crystal & symmetry & case & method & remark & result & expt. \\
\hline
Ti3V2N5 & R-3m & +2% uniaxial strain along [0001] & GGA-PBEsol & - & atomic volume 9 Å³ per atom & - \\
NaH6TeO6F & R3 & - & GGA-PBEsol & - & E_f -1.3 eV atom⁻¹ & - \\
RuWO5 & Amm2 & +0.75% biaxial strain in the (100) plane & r²SCAN & doubtful: it includes the strain energy of another functional's geometry & E_strain 0.422 meV atom⁻¹ & - \\
ZnSiN2 & R3m & - & PET-MAD-S 1.6+D3(BJ) (machine-learned potential) & - & elastic constant C44 83.01 GPa & - \\
PtTe & R-3m & - & rev-vdW-DF2 & - & calculated E_gap 0.0 eV & band gap 0 eV (a metal, no gap) \\
face-centered cubic Au & - & - & LDA & - & density of electronic states g(E) within roughly 0.2 eV on either side of the Fermi level 0.280 states/eV per atom; average Fermi velocity 13.47 10⁵ m/s; VRH shear modulus G 25.18 GPa; Hill Young's modulus E_H 72.44 GPa; elastic constant C11 214.2 GPa; elastic constant C12 186.8 GPa & shear modulus 28 GPa (fcc, polycrystal), Young's modulus 77 GPa (298 K, commercially pure), C11 187 GPa (single crystal, 298 K), C12 157 GPa (fcc, single crystal, 298 K) \\
body-centered cubic Ge & Im-3m & under 0.5 GPa pressure & WC & - & atomic volume 18 Å³ per atom & Ge (Fd-3m) at ambient pressure: volume 22.63 Å³/atom (298 K, diffraction) \\
Ga3AsSb2 & P3m1 & lattice parameters set to In3AsSb2 values & LDA & - & calculated E_gap 0.0 eV & - \\
HfSnPb2O6 & R3m & - & GGA-PBE & doubtful & directionally averaged hole effective mass (harmonic mean) 1.797 m0 & - \\
TaZrCSi & R3m & lattice parameters set to TiTaCSi values & WC & - & density of electronic states g(E) within roughly 0.2 eV on either side of the Fermi level 0.534 states/eV per atom; average Fermi velocity 4.884 10⁵ m/s & - \\
Hf2PbBaO6 & Pmm2 & - & PW91 & - & calculated lowest direct band-gap energy E_dir 3.778 eV & - \\
Sn2Si & P3m1 & - & r²SCAN & - & minimum optical phonon frequency ω_min at the Γ point (imaginary modes negative) 38.62 cm^-1 & - \\
ZnO & P42/mmc & - & SevenNet-0 (machine-learned potential) & - & atomic volume 12 Å³ per atom & ZnO (P63mc): volume 11.80 Å³/atom (diffraction) \\
L12 Ni3Si & - & - & r²SCAN & doubtful & density of electronic states g(E) within roughly 0.2 eV on either side of the Fermi level 0.460 states/eV per atom & - \\
dolomite-type CdMgC2O6 & - & shear strain of +1.8% between the [1-100] and [0001] directions & GGA-PBE & - & static dielectric constant κ 8 & - \\
NiPd3Ge2Si2 & Pm & +2% biaxial strain parallel to (001) & GGA-PBEsol & - & atomic volume 15 Å³ per atom & - \\
VCdO2Se & P4/mmm & - & PET-OMat-S (machine-learned potential) & - & elastic constant C44 20.71 GPa; Hill-averaged Poisson ratio 0.290; v_L (polycrystal) 5.312 km s⁻¹; v_t (polycrystal) 2.887 km s⁻¹; Debye temperature (elastic) 382.8 K & - \\
CrPb2Se2Te & P3m1 & - & MACE-MPA-0 (machine-learned potential) & doubtful: it relaxed to a cell whose proportions differ from the given one's by over 8%; without LO-TO splitting & highest optical phonon frequency at Γ 165 cm^-1 & - \\
Pb2ScNbO6 & P4/mmm & - & LDA & doubtful & effective mass of electrons 0.44 m0 & - \\
GeSi3O8 & P2/m & - & r²SCAN & - & incompressibility 296 GPa & - \\
InS & - & 2D sheet, -0.75% in-plane uniaxial strain perpendicular to the shortest lattice vector & PBE+SOC & doubtful & directionally averaged hole effective mass (harmonic mean) 3.611 m0 & - \\
SnSi2 & P3m1 & -2.4% biaxial strain parallel to (0001) & GFN1-xTB (tight binding) & - & atomic volume 24 Å³ per atom & - \\
AlIn2As3 & P3m1 & uniaxial strain ∥ [11-20]: -3.6% & GGA-PBEsol & - & average transverse strain 0.993 % & - \\
zinc-blende GaP & F-43m & - & GGA-PBEsol & - & lattice parameter a 5.443 Å; crystal density 4.148 g/cm^3; mean nearest-neighbour distance 2.357 Å; shortest Ga–neighbor distance in the first coordination shell 2.357 Å; longest Ga–X distance (X = first-shell neighbor) 2.357 Å & a = 5.45 Å (300 K), density 4130 kg/m³ (cubic -43m) \\
Zn3BeTe4 & P3m1 & shear strain of +1.8% between the [1-100] and [0001] directions & HSE & - & calculated lowest direct band-gap energy E_dir 2.535 eV & - \\
PdCo2Fe & P4/mmm & - & GGA-PBE & - & density of electronic states g(E) within roughly 0.2 eV on either side of the Fermi level 0.874 states/eV per atom; average Fermi velocity 3.284 10⁵ m/s; near-E_F spin polarization -68.44 %; maximum local spin moment 2.821 μ_B & - \\
Cd3S2Te & P3m1 & - & GGA-PBE & without LO-TO splitting & highest optical phonon frequency at Γ 272 cm^-1 & - \\
anti-CdCl2-type Cs2O & - & +1% biaxial strain parallel to (0001) & TASK & - & calculated E_gap 3.3 eV & unstrained Cs2O (R-3m): band gap 2.0 eV (approximate) \\
LuNbO4 & P-4m2 & - & GGA-PBEsol & - & directionally averaged hole effective mass (harmonic mean) 1.481 m0 & - \\
rhombohedral FeBiO3 & - & under 10 GPa pressure & PBE0 & - & total magnetic moment per atom 0.0 μB per atom & FeBiO3 (perovskite): saturation moment per atom 0.01 μB (in a saturating field, 5 K, weak ferromagnetism of canted antiferromagnet, epitaxial film, SQUID magnetometry) \\
MoTe2 & - & 2D sheet, in-plane strain: +1.2%, biaxial & HSE06@PBE & - & electron affinity (EA) 3.4 eV & - \\
Y2GaN3 & P3m1 & - & GGA-PBE & - & atomic volume 16 Å³ per atom & - \\